Mg6SeTe5 (P3m1); DFT-LDA; volume per atom: 31.8 Å^3/atom
GeSiTi (F222), +3% strain applied along the [100] axis; CHGNet 0.3.0 (machine-learned potential); volume per atom: 15.3 Å^3/atom
In2Ga3P5 (R3m); DFT (PBEsol); volume per atom: 22.2 Å^3/atom
GeO8SiZn4 (I-4); DFT (r2SCAN); volume per atom: 11.7 Å^3/atom
Ga5AlP6 (Cm), +1% biaxial strain in the (001) plane; GFN1-xTB (tight binding); volume per atom: 22.6 Å^3/atom
CoAl3 (P4/mmm), +1.2% uniaxial strain along [100]; EAM (force field); volume per atom: 15.3 Å^3/atom
LiS2Sc (P3m1), (0001) plane strained biaxially by +1%; PBE+D3(BJ); volume per atom: 20.5 Å^3/atom
rock salt lithium iodide; PET-OMAD-S (machine-learned potential); volume per atom: 25.7 Å^3/atom [experiment: volume = 27.00 Å³/atom (diffraction)]
NaBaHfBiO6 (P42/mmc); SevenNet-0 (machine-learned potential); volume per atom: 14.8 Å^3/atom
WMoO6 (P21/m), at 8 GPa; DFT (PBEsol); volume per atom: 13.4 Å^3/atom
Fe4Si6V2Y (Cmcm); DFT (PBE); volume per atom: 13.4 Å^3/atom
ordered AlP0.8As0.2 (Imm2); WC; volume per atom: 21.2 Å^3/atom
B2C5Mn2Nd5 (Cmmm); DFT (PBE); volume per atom: 15.9 Å^3/atom
ordered AlAs0.5Sb0.5 (R3m), (11-20) plane strained biaxially by -1%; PBEsol+D3(BJ); volume per atom: 25.3 Å^3/atom
MnRh2Ti (Fm-3m); r²SCAN+rVV10; volume per atom: 14.2 Å^3/atom
scandium niobate (ScNbO4) (P-4m2); revPBE; volume per atom: 11.2 Å^3/atom